## Be$_4$PoSe$_3$ (space group Pm, monoclinic)
HSE results
theoretical least direct gap: 2.01 eV
theoretical band gap with spin-orbit coupling: 1.66 eV

## TlLaMgTeO$_6$ (space group P4/nmm, tetragonal)
HSE results
theoretical least direct gap: 4.44 eV
theoretical band gap with spin-orbit coupling: 2.98 eV

## KHTe$_2$O$_6$F$_2$ (space group P1, triclinic)
HSE results
theoretical least direct gap: 3.32 eV
theoretical band gap with spin-orbit coupling: 3.33 eV

## LiBeGa$_4$As$_5$ (space group I$\bar{4}$, tetragonal)
HSEsol results
theoretical least direct gap: 1.80 eV
theoretical band gap with spin-orbit coupling: 1.54 eV
density: 5.09 g/cm³
energy above competing phases: 40 meV/atom

## TiSnO4 (space group P2/c)
r2SCAN+rVV10 results
theoretical least direct gap: 3.38 eV

## Li$_2$Mg$_3$Al$_2$Te$_2$Se$_5$ (space group P$\bar{3}$m1, trigonal)
r²SCAN results
theoretical least direct gap: 1.78 eV

## Li$_2$Cu$_2$Mg$_2$PH$_4$Cl$_9$ (space group P1, triclinic)
HSE results
theoretical least direct gap: 4.17 eV

## WSi$_2$N$_4$ (space group P$\bar{6}$m2, hexagonal)
HSE results
theoretical least direct gap: 2.84 eV
theoretical band gap with spin-orbit coupling: 2.49 eV

## Mg4TiO5 (space group C2/m)
r2SCAN+U results
theoretical least direct gap: 1.45 eV

## AgPN$_2$ (space group I$\bar{4}$2d, tetragonal)
r2SCANh results
theoretical least direct gap: 3.96 eV
theoretical band gap with spin-orbit coupling: 3.12 eV
density: 6.32 g/cm³
energy above competing phases: 102 meV/atom

## Cu$_6$GeSi$_2$S$_9$ (space group P1, triclinic)
HSE results
theoretical least direct gap: 1.61 eV
theoretical band gap with spin-orbit coupling: 1.60 eV

## LiCdGaS3 (space group Pnnm)
HSE results
theoretical least direct gap: 2.26 eV
theoretical band gap with spin-orbit coupling: 2.25 eV

## Cd$_3$(SO$_4$)F$_4$ (space group P$\bar{3}$, trigonal)
HSE06+D3 results
theoretical least direct gap: 4.45 eV
theoretical band gap with spin-orbit coupling: 4.40 eV
density: 5.42 g/cm³
energy above competing phases: 43 meV/atom

## Cu$_3$Mg$_{16}$O$_{19}$ (space group R$\bar{3}$, rhombohedral)
r2SCAN+U results
theoretical least direct gap: 1.72 eV

## FeAlN$_2$ (space group Pna2$_1$, orthorhombic)
HSE results
theoretical least direct gap: 3.41 eV

## CuBe$_2$AlO$_4$ (space group R$\bar{3}$m, rhombohedral)
r2SCAN+U results
theoretical least direct gap: 3.35 eV

## molybdenum sulfoselenide (MoSeS) (space group Pnnm, orthorhombic)
HSE results
theoretical least direct gap: 1.92 eV
theoretical band gap with spin-orbit coupling: 1.55 eV
expt.: MoSeS (P3m1): optical gap 1.78 eV (film, 1 layer, 0 K, photoluminescence of the neutral exciton)

## Na$_7$TlCl$_8$ (space group R$\bar{3}$m, rhombohedral)
HSE results
theoretical least direct gap: 4.54 eV
theoretical band gap with spin-orbit coupling: 3.92 eV

## BaSrPb$_2$O$_6$ (space group Pmn2$_1$, orthorhombic)
HSE results
theoretical least direct gap: 1.04 eV

## CsDyS$_2$ (space group P6$_3$/mmc, hexagonal)
HSE results
remark: 4f levels left out
theoretical least direct gap: 3.74 eV
theoretical band gap with spin-orbit coupling: 3.01 eV

## Ba2Pb4(OH)2S5 (space group C2)
HSE results
theoretical least direct gap: 1.43 eV

## clinopyroxene CaCoSi$_2$O$_6$
r2SCAN+U results
theoretical least direct gap: 3.66 eV

## CuAlSi$_2$P$_4$ (space group P$\bar{4}$2m, tetragonal)
HSE results
theoretical least direct gap: 1.22 eV

## MgCdSeS (space group P3m1, trigonal)
HSE results
theoretical least direct gap: 2.42 eV
theoretical band gap with spin-orbit coupling: 2.29 eV